According to PBEsol, CoPt2Zn (P4mm, tetragonal) (using the CoNi2Zn cell parameters) has a density of states within about 0.2 eV of the Fermi level of 0.725 states/eV per atom, a mean Fermi velocity of 4.219 10⁵ m/s, a spin polarisation near the Fermi level of -42.79 % and a largest spin moment on one atom of 1.192 μB.
According to WC, ThCr2Si2-type BaRh2As2 (I4/mmm, tetragonal) (+1% strain applied along the [001] axis) has a theoretical band gap of 0.00 eV.
At the r2SCAN+D3(BJ) level, C7H5Br2NO2 (P-1, triclinic) (P = 1 GPa) shows a theoretical smallest direct gap of 2.921 eV.
According to PET-MAD-S 1.6 (machine-learned potential), Pd6SiC2 (P-6, hexagonal) (remark: without LO-TO splitting) has a highest zone-center phonon of 430 cm⁻¹.
At the r²SCAN level, RhCo6Pt (P4/mmm, tetragonal) shows a magnetic moment of 1.63 μB per atom.
At the PBEsol level, Cr3WB4 (Pc, monoclinic) ((001) biaxial strain, ε = +1.2%) shows a density of states within about 0.4 eV of the Fermi level of 0.597 states/eV per atom, an energy relative to the unstrained cell of 5.037 meV/atom and a mean in-plane stress, positive in tension of 7.680 GPa.
According to PET-OMAD-S (machine-learned potential), Pd5ZnSb (P4/mmm, tetragonal) (remark: without LO-TO splitting) has a highest zone-center phonon of 225 cm⁻¹.
According to PBEsol, Co3Zn2 (P4/mmm, tetragonal) (remark: doubtful) has a density of states within about 0.2 eV of the Fermi level of 1.393 states/eV per atom and a spin polarisation near the Fermi level of -73.67 %.
According to PBEsol+DMFT, MnFe8Ni3 (Pmmm) (on the lattice of MnFe8Pd3) has a largest lasting moment of a d shell in the paramagnet of 3.528 μB and a largest instantaneous moment of a d shell of 3.693 μB.
At the PET-MAD-S 1.6 (machine-learned potential) level, YAg2Al2 (I4/mmm, tetragonal) shows a volume of 19.9 Å³ per atom.
At the MACE-MPA-0 (machine-learned potential) level, half-Heusler URhSb shows a volume of 22.9 Å³ per atom.
At the rVV10 level, C18H8N4Te2 (C2/m) (at 1 GPa) shows a density of states within about 0.4 eV of the Fermi level of 0.150 states/eV per atom.
At the SevenNet-0 (machine-learned potential) level, InGa4Al2N7 (R3m) shows a formation energy of -0.65 eV per atom.
According to PBEsol, TiGe2 (Pnma) (remark: doubtful: the cells may differ in a second way, such as a distortion that only some of them made, so their differences needn't come from the stated change) has a density of states within about 0.4 eV of the Fermi level of 0.355 states/eV per atom.
According to SevenNet-0 (machine-learned potential), TiNbRu4Co2 (Pmm2, orthorhombic) has a shear modulus (Hill average) of 34.89 GPa, a Young's modulus (Hill average) of 99.51 GPa, a Poisson's ratio (Hill average) of 0.426, a longitudinal speed of sound in a polycrystal of 5.216 km/s, a transverse speed of sound in a polycrystal of 1.870 km/s and an elastic Debye temperature of 263.7 K.
At the PET-OMAD-S (machine-learned potential) level, LaBi (P4/mmm) (at 3 GPa) shows a volume of 29.8 Å³ per atom.
At the PBEsol level, Nb4SiC2P (P-6m2, hexagonal) shows a density of states within about 0.2 eV of the Fermi level of 0.362 states/eV per atom.
According to revTPSS, Sr2ZrTiO6 (P4/mmm, tetragonal) (remark: doubtful) has an electron effective mass of 0.68 electron masses.
At the PET-OMat-S (machine-learned potential) level, Fe4Pd4Co5 (I4/m, tetragonal) shows an elastic constant C44 of 101.1 GPa, a Poisson's ratio (Hill average) of 0.346, a longitudinal speed of sound in a polycrystal of 5.044 km/s, a transverse speed of sound in a polycrystal of 2.447 km/s and an elastic Debye temperature of 350.8 K.
According to MS-PBEl, ordered BaS0.25Se0.75 (R-3m, rhombohedral) has a hole mass (harmonic mean over directions) of 0.597 m_e.
At the PBEsol level, UCoAl (P-62m, hexagonal) shows a lattice constant a of 6.441 Å, a lattice constant c of 3.984 Å, a density of 11.28 g/cm³, a mean distance to the nearest neighbour of 2.587 Å, a shortest distance from Al to its first shell of neighbours of 2.506 Å and a longest distance from Al to its first shell of neighbours of 3.102 Å. Experiment gives it a = 6.686, c = 3.966 Å.
According to r²SCAN, HfTa2Se4 (C2/m, monoclinic) (using the TiTa2Se4 cell parameters) has a density of states within about 0.2 eV of the Fermi level of 0.450 states/eV per atom.
At the HSE06 level, YbI2 (Pnnm, orthorhombic) (under +5.4% shear between [001] and [100]) shows a median energy of the optical transitions of 7.899 eV, an energy relative to the unstrained cell of 2.934 meV/atom and a shear stress of 0.421 GPa.
According to LDA, Sc3Te4 (C2/m, monoclinic) has a volume of 26.9 Å³ per atom.